Simulation summary

At the LDA level, NiPtSi (space group No. 129) shows a calculated band-gap energy of 0.00 eV. Experimentally, NiPtSi (P-62m) has a band gap of 0 eV (metallic, no gap). According to r2SCAN, Pt10SnPb (space group Pmma) (2 + 2 superlattice) has an electronic density of states near the Fermi level (within about 0.4 eV) of 0.796 states/eV per atom. According to r²SCAN+D3(BJ)-ATM, RbHTe (space group No. 11) has a hole effective mass (harmonic mean over directions) of 0.779 m_0 and a maximum phonon frequency at Γ (simulation cell) of 2066 cm^-1. According to LDA, barium titanate (BaTiO$_{3}$) (space group No. 38) (remark: doubtful) has a hole effective mass (harmonic mean over directions) of 1.152 m_0.